Formula	Space group	System	Functional	Result	measured
BaNb5O8	P4/m	-	r²SCAN+D3(BJ)-ATM	DOS near E_F (about ±0.4 eV) 0.167 states/eV per atom	-
6H-BaFeO3	P6_3/mmc	iridium on the iron site (site 1 of 2), 1/6 substitution	mBEEF	DOS near E_F (about ±0.4 eV) 0.216 states/eV per atom; spin polarisation near the Fermi level -20.55 %; total magnetization of the cell 23 μ_B; maximum local spin moment 4.002 μ_B	-
Ta2W2S3Se5	P3m1	neutral S vacancy (site 2 of 3), 36-atom cell	r²SCAN+rVV10	DOS near E_F (about ±0.4 eV) 0.352 states/eV per atom	-
ZrIrGa2	Cmcm	neutral B interstitial, 32-atom cell	DFT-LDA	DOS near E_F (about ±0.4 eV) 0.404 states/eV per atom	-
Cu3AlS4	I-42m	P substituting for S, 1 in 16	r²SCAN	DOS near E_F (about ±0.4 eV) 0.591 states/eV per atom	-
Ti2BN	Cmcm	neutral vacant nitrogen site, 32-atom simulation cell	GGA-PBEsol	DOS near E_F (about ±0.4 eV) 0.416 states/eV per atom	-
tungsten diphosphide (WP2)	C2/m	bismuth on the phosphorus site (6-fold site), 1/24 substitution	HSE03	DOS near E_F (about ±0.4 eV) 0.256 states/eV per atom	-
La2Au4Al3Si	P-4m2	Pd substituting for Au (site 1 of 3), 1 in 16	r²SCAN	DOS near E_F (about ±0.4 eV) 0.471 states/eV per atom	-
orthorhombic MnAl6	-	-	MVS	DOS near E_F (about ±0.4 eV) 0.258 states/eV per atom	-
TiMo2Se6	P3m1	-	r²SCAN	DOS near E_F (about ±0.4 eV) 0.184 states/eV per atom	-
Y9In3O2	P-3m1	-	HISS	DOS near E_F (about ±0.4 eV) 0.711 states/eV per atom	-
La2Cu2GeSn	P-6m2	arsenic on the germanium site, 1/4 substitution	r²SCAN	DOS near E_F (about ±0.4 eV) 0.557 states/eV per atom	-
ScPt6In	P4/mmm	-	vdW-DF2	DOS near E_F (about ±0.4 eV) 0.712 states/eV per atom	-
TaWSi4	C2/m	-	r²SCAN-L	DOS near E_F (about ±0.4 eV) 0.242 states/eV per atom	-
CeCuGe	P6_3/mmc	-	vdW-DF2	DOS near E_F (about ±0.4 eV) 2.288 states/eV per atom; spin polarisation near the Fermi level 63.54 %; maximum local spin moment 0.779 μ_B	ordered moment = 1.11 μB (for Ce, 1.5 K, neutron powder diffraction)
La8AgGa2	C2/m	-	GGA-PBEsol	DOS near E_F (about ±0.4 eV) 1.159 states/eV per atom; modulus of rigidity (Hill average) 10.42 GPa; isotropic Young's modulus in the Voigt–Reuss–Hill (VRH) scheme 28.71 GPa; Poisson's ratio (Hill) 0.377; longitudinal wave velocity of the polycrystalline aggregate 2.755 km/s; polycrystalline shear wave velocity 1.222 km/s	-